Relaxed structures from a DFT study of interstitial C in MoSe2 (P63/mmc)

They can include metastable forms and reference structures, such as a clean host or a free molecule. Learned potentials proposed many of the starting structures, and made any amorphous part.

A periodic cell (CMo18Se36), relaxed in r2SCAN+rVV10 with forces of up to 0.18 eV/Å left:
55
Lattice="9.916 0 0 4.958 8.5875 0 0 0 13.0926" pbc="T T T"
Se 9.917 3.881 1.54
Se 8.309 6.655 1.54
Se 11.535 6.66 1.533
Se 4.962 0.942 1.611
Se 1.685 0.979 1.607
Se 8.248 0.983 1.616
Se 3.297 3.825 1.609
Se 6.625 3.822 1.596
Se 4.971 6.636 1.613
C 9.904 0.003 3.256
Mo 3.321 1.916 3.257
Mo 6.594 1.921 3.256
Mo 9.921 2.074 3.258
Mo 4.963 4.737 3.258
Mo 8.287 4.787 3.257
Mo 11.538 4.797 3.258
Mo 6.746 7.56 3.256
Mo 9.922 7.59 3.257
Mo 13.084 7.551 3.258
Se 4.963 0.942 4.902
Se 1.685 0.978 4.907
Se 8.247 0.983 4.899
Se 3.297 3.823 4.907
Se 6.626 3.82 4.918
Se 4.971 6.635 4.902
Se 9.917 3.881 4.975
Se 8.309 6.655 4.973
Se 11.535 6.66 4.982
Se 3.304 1.907 8.143
Se 6.609 1.907 8.143
Se 9.915 1.907 8.148
Se 4.956 4.77 8.142
Se 8.262 4.77 8.148
Se 11.568 4.771 8.147
Se 6.608 7.633 8.147
Se 9.916 7.633 8.148
Se 13.222 7.633 8.147
Mo 1.658 0.959 9.803
Mo 4.962 0.959 9.803
Mo 8.266 0.959 9.803
Mo 3.31 3.819 9.803
Mo 6.614 3.82 9.803
Mo 9.92 3.82 9.803
Mo 4.962 6.681 9.803
Mo 8.266 6.684 9.803
Mo 11.574 6.684 9.803
Se 3.304 1.907 11.464
Se 6.61 1.906 11.464
Se 9.915 1.906 11.459
Se 4.956 4.769 11.463
Se 8.262 4.77 11.458
Se 11.569 4.77 11.458
Se 6.608 7.633 11.459
Se 9.916 7.631 11.46
Se 13.222 7.633 11.459

A periodic cell (CMo18Se36, charge +1, atomic moments summing to 0.8 μB), relaxed in r2SCAN+rVV10 with forces of up to 0.44 eV/Å left:
55
Lattice="9.916 0 0 4.958 8.5875 0 0 0 13.0926" pbc="T T T"
Se 1.651 0.948 1.573
Se 4.957 0.945 1.58
Se 8.262 0.944 1.574
Se 3.318 3.801 1.56
Se 6.6 3.801 1.56
Se 9.915 3.823 1.557
Se 4.959 6.663 1.571
Se 8.256 6.689 1.559
Se 11.577 6.688 1.561
Mo 3.298 1.9 3.231
Mo 6.608 1.9 3.231
Mo 9.909 1.905 3.218
Mo 4.955 4.751 3.228
Mo 8.236 4.782 3.195
Mo 11.59 4.778 3.196
Mo 6.6 7.622 3.225
Mo 9.911 7.617 3.227
Mo 13.227 7.619 3.228
Se 9.914 3.88 4.788
Se 1.649 0.948 4.88
Se 4.957 0.941 4.885
Se 8.264 0.947 4.88
Se 3.302 3.812 4.885
Se 6.616 3.812 4.884
Se 4.96 6.662 4.89
Se 8.254 6.674 4.88
Se 11.577 6.67 4.88
Se 9.919 2.487 7.319
Se 3.253 1.875 8.232
Se 6.638 1.882 8.227
Se 4.954 4.777 8.198
Se 8.196 4.804 8.19
Se 11.626 4.794 8.198
Se 9.915 7.641 8.195
Se 6.59 7.675 8.228
Se 13.251 7.671 8.236
C 9.943 1.682 8.945
Mo 9.92 3.696 9.77
Mo 4.957 0.943 9.878
Mo 3.32 3.803 9.853
Mo 6.595 3.809 9.85
Mo 4.972 6.672 9.888
Mo 8.265 6.689 9.867
Mo 11.567 6.695 9.864
Mo 1.639 0.92 9.974
Mo 8.29 0.935 9.951
Se 6.591 1.914 11.54
Se 8.293 4.729 11.458
Se 11.534 4.733 11.457
Se 4.957 4.754 11.525
Se 9.917 7.619 11.53
Se 3.328 1.917 11.553
Se 9.915 1.911 11.648
Se 6.627 7.579 11.58
Se 13.213 7.596 11.558

A periodic cell (CMo38Se76, charge +1, atomic moments summing to 0.9 μB), relaxed in r2SCAN+rVV10 with forces of up to 0.13 eV/Å left:
115
Lattice="-11.5687 -8.5875 0 -13.2214 5.725 0 -6.6107 0 -13.0926" pbc="T T T"
Se -10.035 -1.982 -11.566
Se -16.433 -7.578 -11.506
Se -24.779 -4.78 -11.479
Se -21.469 -4.782 -11.476
Se -18.163 -4.73 -11.518
Se -14.866 -4.746 -11.484
Se -26.418 -1.92 -11.485
Se -23.129 -1.922 -11.486
Se -19.833 -1.908 -11.476
Se -16.537 -1.893 -11.486
Se -13.255 -1.904 -11.484
Se -24.812 0.923 -11.482
Se -21.505 0.944 -11.48
Se -11.573 0.939 -11.477
Se -8.264 0.933 -11.467
Se -18.185 0.966 -11.48
Se -14.884 0.962 -11.478
Se -19.854 3.803 -11.475
Se -16.501 3.816 -11.514
Mo -14.823 -6.65 -9.819
Mo -18.125 -6.577 -9.819
Mo -26.435 -3.825 -9.818
Mo -23.122 -3.824 -9.819
Mo -19.809 -3.826 -9.819
Mo -16.525 -3.795 -9.82
Mo -13.224 -3.807 -9.82
Mo -8.507 -1.102 -9.818
Mo -24.78 -0.975 -9.82
Mo -21.489 -0.961 -9.82
Mo -11.588 -0.986 -9.819
Mo -18.182 -0.942 -9.82
Mo -14.892 -0.945 -9.82
C -6.818 -0.07 -9.828
Mo -23.18 1.899 -9.82
Mo -19.851 1.9 -9.82
Mo -16.536 1.934 -9.819
Mo -13.22 1.904 -9.82
Mo -9.915 1.893 -9.818
Mo -18.094 4.775 -9.819
Se -21.469 -4.78 -8.161
Se -11.59 -4.8 -8.157
Se -14.865 -4.746 -8.155
Se -26.417 -1.918 -8.152
Se -23.13 -1.921 -8.154
Se -19.834 -1.907 -8.163
Se -16.537 -1.892 -8.154
Se -13.255 -1.904 -8.156
Se -21.505 0.946 -8.161
Se -11.574 0.94 -8.161
Se -8.264 0.934 -8.168
Se -18.186 0.966 -8.16
Se -14.883 0.962 -8.162
Se -19.853 3.802 -8.163
Se -13.209 3.807 -8.159
Se -16.434 -7.578 -8.132
Se -18.162 -4.73 -8.12
Se -10.035 -1.983 -8.072
Se -16.502 3.816 -8.124
Se -18.177 -6.678 -4.931
Se -14.872 -6.679 -4.93
Se -11.567 -6.679 -4.931
Se -23.136 -3.816 -4.933
Se -19.831 -3.815 -4.932
Se -16.523 -3.815 -4.93
Se -13.221 -3.817 -4.93
Se -9.918 -3.818 -4.931
Se -21.484 -0.953 -4.933
Se -18.177 -0.954 -4.933
Se -14.872 -0.953 -4.932
Se -11.571 -0.953 -4.93
Se -8.264 -0.954 -4.932
Se -4.96 -0.953 -4.932
Se -19.832 1.909 -4.934
Se -16.526 1.908 -4.932
Se -13.22 1.909 -4.932
Se -9.913 1.908 -4.935
Se -14.874 4.771 -4.931
Mo -13.22 -7.634 -3.273
Mo -21.483 -4.771 -3.274
Mo -18.178 -4.77 -3.274
Mo -14.873 -4.771 -3.271
Mo -11.569 -4.772 -3.271
Mo -8.264 -4.771 -3.274
Mo -23.135 -1.908 -3.274
Mo -19.831 -1.908 -3.274
Mo -16.525 -1.907 -3.273
Mo -13.221 -1.909 -3.271
Mo -9.917 -1.908 -3.274
Mo -6.612 -1.909 -3.274
Mo -18.18 0.954 -3.275
Mo -14.873 0.955 -3.273
Mo -11.568 0.956 -3.273
Mo -8.262 0.955 -3.273
Mo -4.957 0.955 -3.272
Mo -16.529 3.816 -3.273
Mo -13.221 3.818 -3.274
Se -14.871 -6.68 -1.612
Se -11.566 -6.68 -1.614
Se -23.136 -3.815 -1.616
Se -19.831 -3.816 -1.615
Se -16.524 -3.815 -1.613
Se -13.221 -3.816 -1.612
Se -9.915 -3.814 -1.614
Se -6.611 -3.817 -1.615
Se -21.482 -0.953 -1.615
Se -18.178 -0.954 -1.615
Se -14.873 -0.952 -1.612
Se -11.569 -0.952 -1.613
Se -8.264 -0.953 -1.615
Se -4.961 -0.954 -1.615
Se -16.528 1.906 -1.616
Se -13.22 1.913 -1.614
Se -9.914 1.909 -1.614
Se -6.609 1.911 -1.613
Se -14.875 4.77 -1.615

A periodic cell (CMo38Se76, charge +1, atomic moments summing to 0.8 μB), relaxed in r2SCAN+rVV10 with forces of up to 0.23 eV/Å left:
115
Lattice="-11.5687 -8.5875 0 -13.2214 5.725 0 -6.6107 0 -13.0926" pbc="T T T"
Se -16.524 -7.626 -11.492
Se -24.802 -4.759 -11.464
Se -21.513 -4.763 -11.503
Se -14.853 -4.764 -11.502
Se -18.181 -4.748 -11.523
Se -26.443 -1.905 -11.477
Se -23.148 -1.899 -11.479
Se -19.844 -1.868 -11.509
Se -16.517 -1.871 -11.506
Se -13.212 -1.896 -11.47
Se -9.916 -1.901 -11.47
Se -24.785 0.963 -11.471
Se -21.49 0.972 -11.476
Se -18.181 0.978 -11.478
Se -14.876 0.972 -11.471
Se -11.573 0.961 -11.469
Se -8.27 0.961 -11.487
Se -19.836 3.824 -11.48
Se -16.527 3.83 -11.473
Mo -18.179 -6.656 -9.851
Mo -19.858 -3.781 -9.879
Mo -16.506 -3.783 -9.875
Mo -14.877 -6.663 -9.831
Mo -26.449 -3.803 -9.808
Mo -23.143 -3.806 -9.819
Mo -13.219 -3.808 -9.82
Mo -24.794 -0.946 -9.817
Mo -21.491 -0.937 -9.828
Mo -18.18 -0.939 -9.837
Mo -14.873 -0.936 -9.823
Mo -11.565 -0.944 -9.809
Mo -8.261 -0.945 -9.821
Mo -23.137 1.92 -9.81
Mo -19.836 1.92 -9.816
Mo -16.53 1.923 -9.813
Mo -13.224 1.921 -9.811
Mo -9.918 1.929 -9.829
Mo -18.186 4.779 -9.825
Se -18.181 -4.685 -8.281
Se -16.533 -7.615 -8.186
Se -14.886 -4.752 -8.176
Se -11.571 -4.762 -8.155
Se -21.477 -4.748 -8.175
Se -26.452 -1.89 -8.157
Se -23.138 -1.898 -8.16
Se -19.838 -1.899 -8.185
Se -16.527 -1.897 -8.18
Se -13.224 -1.899 -8.158
Se -9.91 -1.895 -8.15
Se -21.486 0.961 -8.155
Se -18.183 0.959 -8.161
Se -14.877 0.965 -8.153
Se -11.564 0.969 -8.156
Se -8.264 0.975 -8.183
Se -19.835 3.826 -8.155
Se -16.537 3.83 -8.153
Se -13.224 3.829 -8.152
Se -18.183 -6.117 -5.745
Se -11.581 -6.683 -4.88
Se -23.153 -3.821 -4.893
Se -19.895 -3.792 -4.885
Se -16.46 -3.801 -4.889
Se -13.2 -3.822 -4.892
Se -9.904 -3.802 -4.875
Se -11.548 -0.951 -4.873
Se -21.492 -0.942 -4.891
Se -18.181 -0.942 -4.903
Se -14.86 -0.946 -4.895
Se -19.826 1.935 -4.863
Se -16.53 1.926 -4.878
Se -13.208 1.907 -4.879
Se -14.888 4.773 -4.867
Se -14.932 -6.716 -4.836
Se -8.229 -0.917 -4.823
Se -4.977 -0.918 -4.821
Se -9.858 1.878 -4.844
C -6.579 1.684 -4.119
Mo -18.181 -4.888 -3.302
Mo -13.225 -7.637 -3.202
Mo -21.504 -4.776 -3.228
Mo -14.851 -4.78 -3.227
Mo -11.562 -4.771 -3.222
Mo -8.259 -4.769 -3.218
Mo -23.137 -1.912 -3.229
Mo -19.832 -1.895 -3.231
Mo -16.527 -1.897 -3.236
Mo -13.214 -1.912 -3.228
Mo -9.907 -1.907 -3.197
Mo -6.602 -1.91 -3.164
Mo -18.175 0.95 -3.221
Mo -14.872 0.953 -3.228
Mo -11.56 0.954 -3.207
Mo -16.528 3.816 -3.192
Mo -13.222 3.815 -3.219
Mo -8.231 0.933 -3.099
Mo -4.971 0.922 -3.081
Se -11.557 -6.68 -1.563
Se -23.141 -3.814 -1.562
Se -19.809 -3.842 -1.621
Se -16.549 -3.84 -1.625
Se -13.21 -3.812 -1.562
Se -9.912 -3.825 -1.557
Se -21.483 -0.96 -1.569
Se -18.177 -0.965 -1.565
Se -14.875 -0.96 -1.575
Se -11.574 -0.955 -1.557
Se -16.519 1.894 -1.557
Se -13.226 1.907 -1.564
Se -14.836 -6.658 -1.514
Se -6.603 -3.844 -1.544
Se -8.271 -0.99 -1.489
Se -4.942 -1.002 -1.477
Se -9.938 1.929 -1.525
Se -14.863 4.769 -1.548
Se -6.608 1.927 -1.408

A periodic cell (CMo38Se76), relaxed in r2SCAN+rVV10 with forces of up to 0.12 eV/Å left:
115
Lattice="-11.5687 -8.5875 0 -13.2214 5.725 0 -6.6107 0 -13.0926" pbc="T T T"
Se -16.523 -7.629 -11.489
Se -24.799 -4.762 -11.458
Se -21.512 -4.765 -11.496
Se -18.182 -4.752 -11.516
Se -14.854 -4.768 -11.494
Se -26.44 -1.908 -11.47
Se -23.146 -1.903 -11.47
Se -19.844 -1.871 -11.5
Se -16.519 -1.875 -11.498
Se -13.215 -1.9 -11.464
Se -9.92 -1.905 -11.467
Se -24.786 0.96 -11.463
Se -21.49 0.968 -11.469
Se -18.18 0.974 -11.473
Se -14.874 0.967 -11.464
Se -11.573 0.957 -11.464
Se -8.27 0.958 -11.488
Se -19.835 3.82 -11.477
Se -16.522 3.825 -11.469
Mo -19.857 -3.786 -9.87
Mo -16.508 -3.788 -9.867
Mo -18.181 -6.663 -9.846
Mo -14.876 -6.669 -9.825
Mo -26.448 -3.808 -9.8
Mo -23.142 -3.81 -9.809
Mo -13.221 -3.812 -9.812
Mo -24.793 -0.948 -9.808
Mo -21.49 -0.94 -9.818
Mo -18.181 -0.941 -9.828
Mo -14.873 -0.941 -9.814
Mo -11.566 -0.948 -9.803
Mo -8.264 -0.949 -9.821
Mo -23.138 1.918 -9.804
Mo -19.835 1.918 -9.811
Mo -16.528 1.919 -9.807
Mo -13.223 1.917 -9.803
Mo -9.916 1.923 -9.823
Mo -18.181 4.775 -9.823
Se -18.184 -4.694 -8.271
Se -16.531 -7.626 -8.183
Se -21.474 -4.755 -8.166
Se -14.889 -4.758 -8.167
Se -23.138 -1.901 -8.152
Se -19.837 -1.901 -8.175
Se -16.529 -1.902 -8.172
Se -18.183 0.958 -8.154
Se -8.261 0.966 -8.18
Se -19.834 3.826 -8.153
Se -11.572 -4.763 -8.147
Se -26.452 -1.894 -8.149
Se -13.224 -1.903 -8.149
Se -9.91 -1.897 -8.145
Se -21.485 0.961 -8.148
Se -14.877 0.96 -8.146
Se -11.562 0.966 -8.149
Se -16.535 3.826 -8.146
Se -13.223 3.825 -8.143
Se -18.174 -6.111 -5.754
Se -11.588 -6.682 -4.875
Se -23.152 -3.824 -4.886
Se -19.889 -3.792 -4.874
Se -16.466 -3.794 -4.876
Se -13.204 -3.82 -4.886
Se -9.904 -3.802 -4.87
Se -21.495 -0.944 -4.887
Se -18.179 -0.948 -4.888
Se -14.856 -0.944 -4.889
Se -11.544 -0.95 -4.862
Se -19.829 1.931 -4.856
Se -16.532 1.924 -4.87
Se -13.205 1.908 -4.874
Se -14.893 4.775 -4.863
Se -14.945 -6.713 -4.828
Se -8.231 -0.914 -4.813
Se -4.985 -0.915 -4.813
Se -9.842 1.873 -4.829
C -6.607 1.663 -4.123
Mo -18.18 -4.893 -3.294
Mo -13.23 -7.634 -3.197
Mo -21.502 -4.777 -3.221
Mo -14.852 -4.775 -3.22
Mo -11.563 -4.77 -3.218
Mo -8.261 -4.774 -3.213
Mo -23.142 -1.911 -3.226
Mo -19.842 -1.895 -3.222
Mo -16.515 -1.896 -3.225
Mo -13.214 -1.909 -3.221
Mo -9.905 -1.909 -3.188
Mo -6.608 -1.917 -3.159
Mo -18.177 0.949 -3.213
Mo -14.871 0.955 -3.222
Mo -11.559 0.955 -3.2
Mo -16.532 3.817 -3.188
Mo -13.225 3.818 -3.216
Mo -8.23 0.931 -3.077
Mo -4.985 0.93 -3.076
Se -11.561 -6.678 -1.56
Se -23.144 -3.812 -1.559
Se -19.811 -3.842 -1.614
Se -16.548 -3.84 -1.617
Se -13.209 -3.812 -1.557
Se -9.915 -3.829 -1.551
Se -21.491 -0.961 -1.561
Se -18.177 -0.968 -1.56
Se -14.87 -0.955 -1.566
Se -11.573 -0.954 -1.551
Se -16.521 1.896 -1.552
Se -13.227 1.91 -1.558
Se -14.843 -6.654 -1.511
Se -6.606 -3.848 -1.536
Se -8.269 -1.001 -1.476
Se -4.945 -1.002 -1.476
Se -9.945 1.932 -1.512
Se -14.866 4.77 -1.545
Se -6.609 1.93 -1.395

A periodic cell (CMo38Se76, charge -2), relaxed in r2SCAN+rVV10 with forces of up to 0.15 eV/Å left:
115
Lattice="-11.5687 -8.5875 0 -13.2214 5.725 0 -6.6107 0 -13.0926" pbc="T T T"
Se -16.511 -7.637 -11.5
Se -21.493 -4.762 -11.478
Se -18.177 -4.762 -11.501
Se -14.854 -4.763 -11.481
Se -26.416 -1.912 -11.466
Se -19.832 -1.888 -11.469
Se -16.519 -1.889 -11.468
Se -9.926 -1.921 -11.467
Se -11.579 0.946 -11.46
Se -21.483 0.953 -11.454
Se -18.171 0.959 -11.453
Se -8.269 0.95 -11.5
Se -19.829 3.805 -11.48
Se -16.507 3.804 -11.465
Se -24.786 -4.773 -11.445
Se -23.131 -1.903 -11.448
Se -13.219 -1.906 -11.449
Se -24.78 0.953 -11.449
Se -14.873 0.952 -11.442
Mo -18.176 -6.679 -9.844
Mo -14.858 -6.682 -9.837
Mo -26.437 -3.816 -9.794
Mo -23.133 -3.813 -9.795
Mo -19.829 -3.804 -9.838
Mo -16.52 -3.806 -9.839
Mo -13.214 -3.816 -9.797
Mo -24.781 -0.951 -9.789
Mo -18.175 -0.951 -9.799
Mo -14.871 -0.956 -9.788
Mo -11.566 -0.957 -9.795
Mo -8.268 -0.958 -9.836
Mo -21.48 -0.949 -9.792
Mo -23.132 1.908 -9.791
Mo -19.829 1.909 -9.8
Mo -16.522 1.909 -9.788
Mo -13.219 1.906 -9.788
Mo -9.919 1.906 -9.834
Mo -18.167 4.766 -9.837
Se -16.501 -7.643 -8.207
Se -21.464 -4.776 -8.153
Se -14.885 -4.779 -8.156
Se -18.175 -4.746 -8.209
Se -8.277 0.945 -8.201
Se -19.829 3.834 -8.156
Se -11.566 -4.767 -8.129
Se -26.445 -1.903 -8.139
Se -23.13 -1.908 -8.129
Se -19.826 -1.916 -8.142
Se -16.528 -1.92 -8.141
Se -13.216 -1.912 -8.13
Se -9.903 -1.901 -8.14
Se -21.477 0.959 -8.13
Se -18.18 0.955 -8.134
Se -14.872 0.951 -8.124
Se -11.554 0.956 -8.139
Se -16.531 3.826 -8.139
Se -13.216 3.818 -8.131
Se -18.165 -6.674 -5.944
Se -11.599 -6.683 -4.861
Se -23.123 -3.837 -4.852
Se -9.911 -3.8 -4.862
Se -21.474 -0.981 -4.86
Se -14.893 -0.977 -4.859
Se -16.543 1.924 -4.862
Se -13.207 1.906 -4.862
Se -14.982 -6.694 -4.785
Se -19.772 -3.903 -4.784
Se -16.596 -3.904 -4.784
Se -13.253 -3.83 -4.848
Se -18.184 -0.986 -4.844
Se -11.55 -0.944 -4.847
Se -8.225 -0.86 -4.789
Se -5.002 -0.864 -4.789
Se -19.833 1.93 -4.85
Se -9.819 1.892 -4.79
Se -14.905 4.786 -4.847
C -6.611 1.904 -4.084
Mo -13.241 -7.627 -3.174
Mo -21.485 -4.779 -3.158
Mo -14.886 -4.776 -3.152
Mo -11.572 -4.769 -3.208
Mo -8.266 -4.78 -3.209
Mo -23.148 -1.914 -3.209
Mo -19.837 -1.927 -3.174
Mo -16.532 -1.927 -3.173
Mo -13.223 -1.909 -3.203
Mo -9.906 -1.903 -3.179
Mo -6.615 -1.906 -3.156
Mo -18.185 0.947 -3.202
Mo -14.88 0.951 -3.214
Mo -11.562 0.959 -3.179
Mo -16.546 3.821 -3.18
Mo -13.232 3.816 -3.205
Mo -18.183 -4.845 -3.031
Mo -8.207 0.987 -3.037
Mo -5.024 0.983 -3.033
Se -14.853 -6.669 -1.469
Se -11.567 -6.673 -1.548
Se -23.163 -3.811 -1.538
Se -19.868 -3.8 -1.471
Se -16.505 -3.798 -1.466
Se -13.206 -3.807 -1.535
Se -9.915 -3.829 -1.549
Se -6.617 -3.843 -1.536
Se -21.503 -0.958 -1.547
Se -18.184 -0.954 -1.534
Se -11.573 -0.956 -1.538
Se -8.271 -0.99 -1.474
Se -4.959 -0.997 -1.471
Se -14.869 -0.948 -1.546
Se -16.53 1.896 -1.547
Se -13.237 1.91 -1.549
Se -9.953 1.918 -1.472
Se -14.881 4.767 -1.538
Se -6.618 1.903 -1.283

A periodic cell (CMo18Se36, charge +1, net moment 1 μB), relaxed in HSE06 with forces of up to 0.29 eV/Å left:
55
Lattice="9.916 0 0 4.958 8.5875 0 0 0 13.0926" pbc="T T T"
Se 1.65 0.949 1.594
Se 4.956 0.943 1.6
Se 8.262 0.945 1.595
Se 3.318 3.8 1.58
Se 6.598 3.799 1.58
Se 9.915 3.822 1.575
Se 4.958 6.665 1.595
Se 8.255 6.688 1.578
Se 11.577 6.687 1.579
Mo 3.296 1.898 3.23
Mo 6.607 1.897 3.231
Mo 9.909 1.906 3.22
Mo 4.954 4.751 3.227
Mo 8.237 4.779 3.196
Mo 11.586 4.776 3.196
Mo 6.602 7.623 3.227
Mo 9.911 7.615 3.226
Mo 13.222 7.621 3.229
Se 9.914 3.877 4.778
Se 4.956 0.94 4.863
Se 8.265 0.949 4.863
Se 1.647 0.95 4.863
Se 3.302 3.811 4.86
Se 6.615 3.811 4.86
Se 4.959 6.663 4.865
Se 8.254 6.671 4.858
Se 11.576 6.668 4.858
Se 9.916 2.499 7.347
Se 6.635 1.884 8.248
Se 4.955 4.779 8.22
Se 8.191 4.804 8.21
Se 11.632 4.793 8.216
Se 9.915 7.641 8.217
Se 3.256 1.876 8.253
Se 6.591 7.672 8.253
Se 13.251 7.67 8.26
C 9.946 1.685 8.942
Mo 9.922 3.699 9.763
Mo 4.957 0.942 9.879
Mo 8.293 0.937 9.945
Mo 3.323 3.805 9.854
Mo 6.595 3.811 9.852
Mo 4.972 6.671 9.891
Mo 8.269 6.687 9.867
Mo 11.568 6.691 9.863
Mo 1.638 0.92 9.97
Se 8.294 4.727 11.437
Se 11.535 4.731 11.437
Se 3.328 1.917 11.533
Se 6.592 1.914 11.521
Se 4.958 4.754 11.51
Se 9.919 7.618 11.511
Se 13.212 7.598 11.536
Se 9.915 1.915 11.618
Se 6.628 7.58 11.558

A periodic cell (CMo18Se36, charge +1, net moment 1 μB), relaxed in DD-RSH-CAM with forces of up to 0.19 eV/Å left:
55
Lattice="9.916 0 0 4.958 8.5875 0 0 0 13.0926" pbc="T T T"
Se 1.65 0.949 1.593
Se 4.956 0.943 1.6
Se 8.262 0.945 1.594
Se 3.318 3.8 1.579
Se 6.598 3.799 1.579
Se 9.915 3.822 1.575
Se 4.958 6.665 1.594
Se 8.255 6.688 1.577
Se 11.577 6.687 1.578
Mo 3.296 1.898 3.231
Mo 6.607 1.897 3.231
Mo 9.909 1.906 3.22
Mo 4.954 4.751 3.227
Mo 8.236 4.779 3.196
Mo 11.586 4.776 3.196
Mo 6.601 7.623 3.227
Mo 9.91 7.614 3.226
Mo 13.223 7.62 3.229
Se 9.914 3.877 4.778
Se 1.647 0.95 4.864
Se 4.956 0.94 4.864
Se 8.265 0.949 4.863
Se 3.302 3.812 4.861
Se 6.615 3.811 4.861
Se 4.96 6.663 4.867
Se 8.253 6.672 4.859
Se 11.577 6.668 4.859
Se 9.917 2.497 7.344
Se 6.635 1.884 8.247
Se 4.954 4.779 8.219
Se 8.192 4.804 8.209
Se 11.631 4.793 8.216
Se 9.915 7.641 8.216
Se 3.255 1.875 8.252
Se 6.592 7.673 8.252
Se 13.251 7.67 8.26
C 9.947 1.684 8.943
Mo 9.922 3.7 9.763
Mo 4.958 0.943 9.879
Mo 8.293 0.938 9.945
Mo 3.323 3.804 9.853
Mo 6.595 3.811 9.851
Mo 4.973 6.671 9.89
Mo 8.269 6.687 9.868
Mo 11.567 6.692 9.864
Mo 1.638 0.921 9.97
Se 8.294 4.726 11.438
Se 11.534 4.731 11.438
Se 3.328 1.916 11.534
Se 6.592 1.914 11.522
Se 4.958 4.753 11.51
Se 9.919 7.618 11.513
Se 13.212 7.598 11.536
Se 9.915 1.915 11.621
Se 6.628 7.58 11.559
